First-principles data

Pt$_{5}$Cu$_{7}$ (Cm, #8), (001) biaxial strain, ε = +3% by GGA-PBEsol => volume 13 Å³/atom
TmIn3 (Pm-3m) by r²SCAN => electronic DOS in a window of about ±0.2 eV centered on the Fermi energy 1.920 states/eV per atom, Fermi velocity averaged over the Fermi surface 2.164 10⁵ m/s, spin polarization near the Fermi level -78.18 %, largest local magnetic moment (spin contribution) 1.421 Bohr magnetons
C$_{5}$H$_{5}$NTe$_{3}$ (P-1, #2), (001) in-plane biaxial strain of +2.4%, no out-of-plane cell relaxation by SOGGA => theoretical band gap 0.3 eV
divanadium phosphide (V$_{2}$P) (Pnma, #62) by PET-OMat-S (machine-learned potential) => volume 13 Å³/atom
Ti$_{3}$Pb (I4/mmm, #139) by WC => electronic DOS in a window of about ±0.2 eV centered on the Fermi energy 1.292 states/eV per atom, Fermi velocity averaged over the Fermi surface 2.240 10⁵ m/s
VCrGaC (P-3m1, #164) by HISS => electronic DOS in a window of about ±0.2 eV centered on the Fermi energy 0.242 states/eV per atom
Au$_{3}$Ag$_{4}$ (Immm, #71) by GGA-PBEsol => volume 17 Å³/atom
Y$_{3}$Ag$_{4}$Al$_{2}$ (C2/m, #12) by HSE06 => theoretical band gap 0.0 eV
C4H4N8O2 (P21/c) by HSE06+D3 => theoretical minimum direct energy gap 3.594 eV, directional harmonic mean hole mass ⟨1/m$_{h}$*⟩⁻¹ 3.578 mₑ
C$_{10}$H$_{12}$Cl$_{2}$CuN$_{4}$O$_{2}$ (P-1, #2) by r2SCAN+D3(BJ) => largest local magnetic moment (spin contribution) 0.600 Bohr magnetons
Zn6TiO8 (Fm-3m) by LDA (remark: doubtful: it includes the strain energy of another functional's geometry) => heat of formation -1.9 eV per atom
Ge$_{4}$SnSTe$_{4}$ (R-3m, #166), at a pressure of 2 GPa by r²SCAN => a 4.148 angstrom, c-axis length 50.76 angstrom, mass per unit volume 6.269 g/cc, average distance from each atom to its closest neighbor 2.901 angstrom, d$_{min}$(Te–first shell) 2.942 angstrom, maximum first-shell Te–neighbour separation r$_{max}$ 3.098 angstrom
Sr$_{2}$HfPtO$_{6}$ (Fm-3m, #225), at a pressure of 10 GPa by TASK (remark: doubtful) => directional harmonic mean hole mass ⟨1/m$_{h}$*⟩⁻¹ 1.601 mₑ
In$_{2}$Al$_{2}$As$_{3}$Sb (Fmm2, #42) by r²SCAN => heat of formation -0.4 eV per atom
Ga$_{5}$As$_{2}$Bi$_{3}$ (I-4m2, #119) by PET-MAD-S 1.6 (machine-learned potential) => second-order elastic constant C$_{44}$ 40.61 GPa, Poisson's ratio (Voigt–Reuss–Hill average) 0.245, longitudinal sound speed in the polycrystalline material 3.685 km s⁻¹, speed of sound (shear waves, polycrystal) 2.141 km s⁻¹, Debye temperature Θ$_{D}$ from the average sound velocity 232.5 K
BaInTe$_{2}$F (P4/mmm, #123) by HSE06 => theoretical band gap 0.0 eV
2H-copper aluminum oxide, uniaxial [11-20] strain of +2.4% by PBEsol+DMFT => largest paramagnetic-state d-shell local moment at long times 0.000 Bohr magnetons, largest instantaneous d-shell magnetic moment 0.362 Bohr magnetons
GeSn$_{6}$C (R3m, #160) by r²SCAN => electronic DOS in a window of about ±0.2 eV centered on the Fermi energy 0.287 states/eV per atom
MnCo$_{2}$Pb (Fm-3m, #225), uniaxial [001] strain of +0.75% by PBEsol+DMFT => largest paramagnetic-state d-shell local moment at long times 3.590 Bohr magnetons, largest instantaneous d-shell magnetic moment 3.731 Bohr magnetons
Pb$_{4}$Sn$_{3}$S$_{7}$ (Imm2, #44) by GAM => theoretical minimum direct energy gap 0.221 eV
Al$_{6}$C$_{3}$N$_{2}$ (R-3m, #166) by HSE06 => heat of formation -0.6 eV per atom
Mg$_{6}$ZnGa$_{2}$ (P-62m, #189) by MS1 => electronic DOS in a window of about ±0.2 eV centered on the Fermi energy 0.453 states/eV per atom
CoRu2Ag (P4/mmm), on the lattice of CoRu2Cu by BLYP+SOC (remark: doubtful) => net spin moment 0.2 Bohr magnetons per atom
CrGaB$_{2}$O$_{6}$ (R-3, #148), FM configuration by LDA => largest local magnetic moment (spin contribution) 2.668 Bohr magnetons
La$_{2}$Pt (R-3m, #166) by HSE06 => electronic DOS in a window of about ±0.2 eV centered on the Fermi energy 0.876 states/eV per atom, Fermi velocity averaged over the Fermi surface 4.655 10⁵ m/s
OsPd$_{8}$ (I4/mmm, #139) by r2SCAN+D3(BJ)-ATM => electronic DOS in a window of about ±0.2 eV centered on the Fermi energy 1.173 states/eV per atom, spin polarization near the Fermi level 0.17 %, largest local magnetic moment (spin contribution) 1.574 Bohr magnetons
zirconium digermanide (ZrGe$_{2}$) (P4/nmm, #129) by HSE06 (remark: doubtful: it includes the strain energy of another functional's geometry) => heat of formation -0.4 eV per atom
MgHg$_{2}$Zn$_{2}$Te$_{5}$ (Imm2, #44) by SevenNet-0+D3(BJ) (machine-learned potential) (remark: without LO-TO splitting) => maximum zone-center phonon frequency (no LO-TO splitting) 274 cm^-1
alpha-AgGaO2 (R-3m), +0.75% biaxial strain in the (0001) plane by TPSSh => volume 12 Å³/atom; vs experiment: unstrained AgGaO2 (Pna21): volume = 13.59 Å³/atom (293 K, diffraction)
InGaB$_{2}$P$_{4}$ (P1, #1) by r²SCAN => a 7.322 angstrom, b 7.322 angstrom, c-axis length 7.917 angstrom, mass per unit volume 4.093 g/cc, average distance from each atom to its closest neighbor 2.140 angstrom
Sn2TiO4 (P42/mbc), +3% biaxial strain in the (001) plane by PBE0 => theoretical band gap 2.8 eV; vs experiment: unstrained Sn2TiO4 (P42/mbc): band gap = 1.5 eV (powder, surface photovoltage spectroscopy)
PtCu$_{5}$Al$_{4}$ (P3m1, #156) by EAM (force field) => incompressibility 88 GPa